Calculated properties

SrB$_{4}$O$_{7}$ [#31] was studied in DD-r2SCANH, where its calculated maximum gap around the Fermi energy equals 11.20 eV and its calculated E$_{LUMO}$ − E$_{HOMO}$ equals 11.20 eV. In the lab, it shows an optical gap of 10.33 eV (orthorhombic Pmn21, optical absorption edge).
Cu replacing Zn (Cu$_{Zn}$) in Pd$_{3}$ZnO$_{6}$ [#65] (on 1 of 4 sublattice sites) was studied in HSE06, where its calculated maximum gap around the Fermi energy equals 0.988 eV, its calculated E$_{LUMO}$ − E$_{HOMO}$ equals 0.988 eV, its total spin moment m$_{s}$ of the cell equals 1 μ_B and its maximum atom-resolved spin moment equals 0.770 μ_B.
Within HISS, CsClF2 [Pnnm] is found to have a calculated maximum gap around the Fermi energy of 6.757 eV and a calculated E$_{LUMO}$ − E$_{HOMO}$ of 6.757 eV.
A neutral S vacancy (V$_{S}$) (site 1 of 3) in Ba$_{2}$SiS$_{4}$ [#11] (cell size N$_{atoms}$ = 28) was studied in BEEF-vdW, where its calculated maximum gap around the Fermi energy equals 2.246 eV and its calculated E$_{LUMO}$ − E$_{HOMO}$ equals 2.246 eV.